Computed values

## cubic InNd3N [Pm-3m]
r²SCAN results
volume: 26.0 Å³/atom
measured: volume 24.70 Å³/atom (diffraction)